First-principles data

CuGaO₄Si [I2₁2₁2₁], at p = 3 GPa
functional: PBEsol
calculated minimum direct energy gap: 0.492 eV

PdNi3Si8 [P4/mmm]
functional: PBE
volumetric mass density: 4.948 g/cc
average nearest-neighbour interatomic distance: 2.377 angstrom
a-axis length: 3.847 angstrom
lattice parameter c: 11.50 angstrom
average distance from the Pd site to its 8 nearest neighbors: 2.521 angstrom

hcp Co, +1.6% biaxial strain parallel to (0001), zero out-of-plane strain
functional: PBEsol
average DOS within approximately ±0.2 eV of the Fermi level: 0.844 states/eV per atom
spin polarization near the Fermi level: -64.01 %
maximum spin magnetic moment on a single atom: 1.693 μ_B
average in-plane normal stress (+ tensile, − compressive): 8.553 GPa
expt.: unstrained Co (P63/mmc): ordered moment = 1.71 μB (powder, for Co)

ordered MnZr₀.₅Ti₀.₅O₃ [R3]
functional: LAK
remark: doubtful: it includes the strain energy of another functional's geometry
formation energy from the elements: -2.97 eV/atom

ordered Hg₀.₅Zn₀.₅Te [R3m], (112̄0) in-plane biaxial strain of +3.6%
functional: PBE
volume: 34.6 Å3/atom

BaHfS₃ [I4/mcm]
functional: MACE-MPA-0 (machine-learned potential)
relative energy E_rel (reference: P4mm structure): -21.27 meV/atom

D022 VNi3 [I4/mmm], at 8 GPa
functional: PBEsol
calculated E_gap: 0.00 eV

β′-AgZn [Pm3̄m]
functional: PBE
second-order elastic constant C44: 54.65 GPa
νH: 0.386
expt.: C44 = 54.8 GPa (ultrasonic pulse-echo data of Matsuo 1980)

BaNiSe₂ [R3̄m], (0001) in-plane biaxial strain of +2%
functional: PBEsol
remark: doubtful
calculated E_gap: 0.30 eV

Si₄TaTi₃ [Pmmm]
functional: PBE
volume: 15.0 Å3/atom

CoFe [Amm2], ε_[001] = -1.5%, uniaxial
functional: PBE
longest Fe bond length in the first coordination shell: 2.466 angstrom
average lateral strain: 0.444 %

NSZr₂ [P4/mmm]
functional: SevenNet-0 (machine-learned potential)
volume: 14.9 Å3/atom

Ge₂HfO₈Si [Imm2], at p = 4 GPa
functional: PBE
mh* (harmonic average over directions): 1.522 m_0

CoFeO₆Pb₂ [Fm3̄m]
functional: PBE
average DOS within approximately ±0.2 eV of the Fermi level: 0.586 states/eV per atom
spin polarization near the Fermi level: -9.51 %
maximum spin magnetic moment on a single atom: 2.590 μ_B

Hg₂Se₃Te₃Zn₄ [P3m1]
functional: PBE
volume: 29.2 Å3/atom

galena (PbS), (001) in-plane biaxial strain of -1%
functional: GW (G₀W₀@PBE)
calculated minimum direct energy gap: 0.757 eV
expt.: unstrained PbS (rocksalt, Fm-3m): smallest direct gap = 0.41 eV (300 K, direct)

B₄Mn₃W₃ [Amm2], ε_[001] = +2%, uniaxial
functional: PBEsol
volume: 10.1 Å3/atom

AgIn3 [Immm]
functional: MACE-MPA-0 (machine-learned potential)
remark: doubtful: it relaxed to a cell whose proportions differ from the given one's by over 8%
volume: 25.2 Å3/atom

HfSiC2 [P63mc], P3m1 order with 50% unlike pairs
functional: optB88-vdW
total energy with respect to the P3m1 configuration with 25% unlike-atom pairs: 60.94 meV/atom

CGe [P3m1], (0001) in-plane biaxial strain of -3%
functional: r2SCAN
lowest q = 0 optical phonon frequency ν_opt (minus sign if imaginary): 59.17 cm⁻¹
average ε∞: 7.335
mean long-wavelength refractive index: 2.708
linear birefringence (e-ray index minus o-ray index): 0.126

ordered MoSe₁.₇₅Te₀.₂₅ [Pm], (001) in-plane biaxial strain of +3%
functional: LDA
mh* (harmonic average over directions): 0.793 m_0

Mn2FeCo [Pmmm], +1.5% biaxial strain in the (001) plane
functional: MEAM (force field)
remark: doubtful: it relaxed to a cell whose proportions differ from the given one's by over 8%
strain energy: 4.748 meV/atom
average in-plane normal stress (+ tensile, − compressive): 4.159 GPa

CuO [P42/mmc]
functional: PBEsol
average DOS within approximately ±0.2 eV of the Fermi level: 0.548 states/eV per atom
mean Fermi velocity ⟨vF⟩: 3.061 10⁵ m/s

BrIn [Cmcm]
functional: r2SCAN
volumetric mass density: 4.967 g/cc
average nearest-neighbour interatomic distance: 2.989 angstrom
a-axis length: 4.575 angstrom
cell parameter along the b axis: 12.42 angstrom
lattice parameter c: 4.581 angstrom
average distance from the Br site to its 5 nearest neighbors: 3.226 angstrom
expt.: density = 4.96 g/cm³ (orthorhombic, 298 K), a = 4.46, b = 12.39, c = 4.73 Å (diffraction, on the paper's own axes)